| compound | space group | case | theory | remark | result | observed |
|---|---|---|---|---|---|---|
| Sn2Pt2S5Se3 | Pm | neutral S vacancy (site 5 of 5), 24-atom cell | GW (G0W0 from r2SCAN) | doubtful | computed widest gap in the density of states around EF 0.766 eV | - |
| Al₆P₃As₂Sb | #8 | Hg incorporated on the Al sublattice (site 4 of 6), 1 in 36 | DFT (r2SCAN) | doubtful: the moment doesn't fit the electron count, so bands are partly filled on this k-mesh | computed widest gap in the density of states around EF 1.024 eV; computed energy separation between the highest filled and lowest empty states 0.000 eV | - |
| IrPTe | #14 | Sb incorporated on the P sublattice, 1 in 8 | hybrid DFT (HSE06) | - | computed widest gap in the density of states around EF 1.117 eV; computed energy separation between the highest filled and lowest empty states 1.117 eV | - |
| Cd₃Mg₃S₂Se₄ | #156 | - | rMS-RPBEl | - | computed widest gap in the density of states around EF 1.525 eV; computed energy separation between the highest filled and lowest empty states 1.525 eV | - |
| ReTl₂Cl₆ | #225 | Pb incorporated on the Tl sublattice, 1 in 8 | HSE06+SOC | not the ground state; doubtful: the moment doesn't fit the electron count, so bands are partly filled on this k-mesh | computed widest gap in the density of states around EF 1.618 eV; total magnetic moment per cell 10.56 μ_B; highest spin moment of any atom 2.285 μ_B; maximum magnitude of the site-projected orbital moment 0.108 μ_B | - |
| ordered CuIn₀.₇₅Al₀.₂₅O₂ | #12 | neutral In monovacancy (site 1 of 2), 32-atom cell | hybrid DFT (HSE06) | doubtful: the run may have ended in a false, metastable or unconverged electronic or spin state | computed widest gap in the density of states around EF 0.670 eV; computed energy separation between the highest filled and lowest empty states 0.604 eV; total magnetic moment per cell 1 μ_B; highest spin moment of any atom 0.488 μ_B | - |
| Ge₂N₂O | #8 | Ta incorporated on the Ge sublattice, 1 in 12 | DFT (LDA) | - | computed widest gap in the density of states around EF 2.754 eV; computed energy separation between the highest filled and lowest empty states 0.000 eV | - |
| AlAuScLi | #216 | - | hybrid DFT (HSE06) | - | computed widest gap in the density of states around EF 0.644 eV; computed energy separation between the highest filled and lowest empty states 0.644 eV | - |
| SnLa₂I₂ | #166 | - | DFT (LDA) | - | computed widest gap in the density of states around EF 0.227 eV; computed energy separation between the highest filled and lowest empty states 0.227 eV | - |
| CoCaAsO₄F | #15 | neutral Ca-on-Co antisite defect, 32-atom cell | DFT (PBEsol) | doubtful | computed widest gap in the density of states around EF 0.769 eV | - |
| Zn3Ta2O8 | C2/c | Bi substituting for Zn (site 1 of 2), 1 in 6 | HISS | - | computed widest gap in the density of states around EF 3.466 eV; computed energy separation between the highest filled and lowest empty states 1.500 eV; total magnetic moment per cell 1 μ_B; highest spin moment of any atom 0.191 μ_B | undoped Zn3Ta2O8 (C2/c): band gap 4.5 eV (powder, UV-Vis diffuse reflectance) |
| ordered Cd₀.₂Hg₀.₈S₀.₂Se₀.₈ | #44 | neutral Se monovacancy (site 2 of 4), 30-atom cell | SCAN0 | - | computed widest gap in the density of states around EF 1.693 eV; computed energy separation between the highest filled and lowest empty states 1.693 eV | - |
| Bi₃SbS₂Te₄ | #1 | neutral H interstitial, 30-atom cell | HSE06+D3(BJ) | doubtful: the k-mesh, or the interpolation on it, may be too coarse | computed widest gap in the density of states around EF 0.593 eV | - |
| CdK₂P₂O₇ | #15 | - | hybrid DFT (HSE06) | - | computed widest gap in the density of states around EF 5.924 eV; computed energy separation between the highest filled and lowest empty states 5.924 eV | - |
| PbLa₂I₂ | #164 | neutral Pb monovacancy, 35-atom cell | HSE06+D3(BJ) | - | computed widest gap in the density of states around EF 0.391 eV; computed energy separation between the highest filled and lowest empty states 0.000 eV | - |
| K2ZnF4 | I4/mmm | neutral F vacancy (2-fold site), 35-atom cell | hybrid DFT (HSE06) | - | computed widest gap in the density of states around EF 4.370 eV; computed energy separation between the highest filled and lowest empty states 1.326 eV; total magnetic moment per cell 1 μ_B; highest spin moment of any atom 0.113 μ_B | - |